First-principles data

When CsRb2GaOS2 (P21/c) is calculated with r²SCAN, the volume is 28.7 Å³ per atom. When magnesium phosphide (Mg3P2) (P-3m1, #164) is calculated with HSE06, the volume is 19.4 Å³ per atom. In experiments on Mg3P2 (Pn-3m), the volume is 20.75 Å³/atom (diffraction). When Al4Be6NaO15Sb (R3m, #160) is calculated with HSE06, the calculated band gap is 5.97 eV. We ran r²SCAN on CMo2NRe2 (P-6m2, #187) and found that its density is 13.93 g/cm³, its energy above competing phases is 35 meV/atom, its cohesive energy is 6.68 eV/atom and its states at Fermi level is 0.38 per eV per atom. We ran PBEsol on the (101) Ge3La5N surface (P4/ncc, #130) and found that its surface energy is 0.96 J/m². When the (801) GaPt4Zn3 surface (Pmmm, #47) is calculated with r²SCAN+rVV10, the surface energy is 1.60 J/m². When CaHg2 (P6/mmm, #191) is calculated with r²SCAN, the formation energy is -0.53 eV per atom. Experiment gives CaHg2 (phase not stated) a formation enthalpy of -169 kJ/mol (298 K, Knudsen effusion mass spectrometry). When Na4Ga3Ti3O12Cl (P-43n) is calculated with r²SCAN, static, by perturbation theory, the powder-averaged static d is 2.19 pm/V and the largest static d for like polarisations is 2.99 pm/V. We ran r²SCAN on Cd2Ge2Se2SnTe3 (P3m1, #156) and found that its calculated least direct gap is 1.15 eV and its calculated band gap with spin-orbit coupling is 0.90 eV. When LiGaAl2SnAs4 (R3m) is calculated with r²SCAN, the bulk modulus is 51 GPa. We ran r²SCAN+D4 on MoW6 (R-3m, #166) and found that its density is 18.00 g/cm³, its energy above competing phases is 2 meV/atom and its states at Fermi level is 0.40 per eV per atom. When the (110) AsNaSnZn surface (P212121, #19) is calculated with r²SCAN, the surface energy is 0.45 J/m². We ran G₀W₀@r²SCAN (with r²SCAN's spin-orbit coupling added) on As2O7Si2 (C2, #5) and found that its calculated least direct gap by G0W0 with spin-orbit coupling is 8.09 eV and its calculated excess of the least direct gap over the band gap by G0W0 with spin-orbit coupling is 0.45 eV. When Hf5N8Sc2 (Immm, #71) is calculated with r²SCAN, the volume is 12.0 Å³ per atom. We ran r²SCANh on CdP4Si2Zn (I-4, #82) and found that its calculated least direct gap is 2.18 eV, its calculated band gap with spin-orbit coupling is 2.17 eV, its density is 3.71 g/cm³ and its energy above competing phases is 13 meV/atom. When the (11-20) O3SnZr surface (R3m, #160) is calculated with r²SCAN, the surface energy is 0.86 J/m². We ran r²SCAN on Ti3NbC2N2 (R-3m) and found that its volume is 10.1 Å³ per atom. We ran r²SCAN+rVV10 on Na2SnBrCl3 (Imm2) and found that its magnetic moment is 0.00 μB per atom. We ran r²SCAN on LiAlGe2P4 (I-4) (carriers: holes, per-atom: 0.1) and found that its superconducting temperature with 0.1 holes per atom in r2SCAN is 5.9 K, its superconducting temperature by anisotropic theory with 0.1 holes per atom in r2SCAN is 6.2 K, its electron-phonon coupling λ with 0.1 holes per atom in r2SCAN is 0.73 and its logarithmic mean energy of the phonons that couple with 0.1 holes per atom in r2SCAN is 15.3 meV. When Na4CdP2 (Cc) is calculated with r²SCAN+rVV10, the shear modulus is 24 GPa and the Young's modulus is 60 GPa. We ran r²SCAN on CHf4N3 (R-3m, #166) and found that its magnetic moment is 0.00 μB per atom. We ran r²SCAN+rVV10 on K3CuMg2Si2O8 (Pca21) and found that its volume is 14.1 Å³ per atom. We ran r²SCAN on AuCuO3 (Cc, #9) and found that its density is 8.88 g/cm³, its energy above competing phases is 62 meV/atom and its cohesive energy is 3.50 eV/atom. When ZrNbBi2 (P4mm) is calculated with r²SCAN+D4, the volume is 26.4 Å³ per atom.